Calculated properties

| Compound | Space group | System | Functional | Remark | Calculated band gap [eV] | measured |
|---|---|---|---|---|---|---|
| elpasolite K2NaCrF6(110) | - | slab thickness = 8.8 Å | LDA | - | 1.4 | - |
| LaZr2Ga2(100) | #139 | slab thickness = 8.5 Å | PBEsol | - | 0.0 | - |
| CoAuCu4Sn6 | #12 | - | HSE12 | - | 0.0 | - |
| CoAg3Zn4(110) | #123 | slab thickness = 4.0 Å | r2SCAN | - | 0.0 | - |
| LaN2(110) | #225 | slab thickness = 4.1 Å | LDA | - | 0.0 | - |
| Zr4AuIn3(110) | #123 | slab thickness = 8.8 Å | HSE06 | - | 0.0 | - |
| FeF2 | #60 | - | HSE06 | not the ground state | 3.0 | - |
| MgZr3 | #69 | - | LAK | - | 0.0 | - |
| Ta4Mo | - | film with its surfaces parallel to the (001) planes, ~8 Å thick ({100} of the parent cubic lattice) | LDA | - | 0.0 | - |
| Ba2PtCu(11-20) | #160 | slab thickness = 4.4 Å | HSE06 | - | 0.0 | - |
| MgCo4Ge6 | #121 | - | HISS | - | 0.0 | - |
| SrPdAgSi2 | I-4m2 | (100) surface, 4.3 Å film | r²SCAN+rVV10 | - | 0.0 | - |
| Ti2Pt3Zn | #12 | - | HSE12 | - | 0.0 | - |
| BaPt3(11-20) | #166 | slab thickness = 9.1 Å | r2SCAN | - | 0.0 | - |
| ordered In0.5Ga0.5Se0.5Te0.5 | #156 | isolated sheet, 3-layer | HSE06+D3 | - | 0.7 | - |
| YAgS2 | #113 | - | HSE06 | - | 2.3 | - |
| Mg2Ga2Al3(110) | #12 | slab thickness = 11.2 Å | HSE06 | - | 0.0 | - |
| Fe2Pt2Pd5(010) | #12 | slab thickness = 5.7 Å | HSE06 | - | 0.0 | - |
| Pd2AgSb | - | film with its surfaces parallel to the (110) planes, thickness ≈ 9 Å, indices referred to the ordered cell, Au substituted for the outermost Ag | HSE06 | - | 0.0 | - |
| Eu2PI(11-20) | #166 | slab thickness = 4.3 Å | HSE06 | - | 1.7 | - |
| Ru2AuAl3 | - | film with its surfaces parallel to the (110) planes, thickness ≈ 11 Å, indices referred to the ordered cell, Ga substituted for the outermost Al | HSE06 | - | 0.0 | - |
| Sn2Pb3SeTe4 | I4/mmm | - | HSE06 | - | 0.3 | - |
| ordered In0.125Ga0.375Al0.5Sb0.875As0.125 | #1 | - | LDA | doubtful: the gap is so narrow that the bands may be crossed or inverted | 0.1 | - |
| RuB2(100) | #59 | slab thickness = 14.3 Å | HSE06 | - | 0.0 | bulk RuB2 (Pmmn): band gap 0 eV (a metal, no gap) |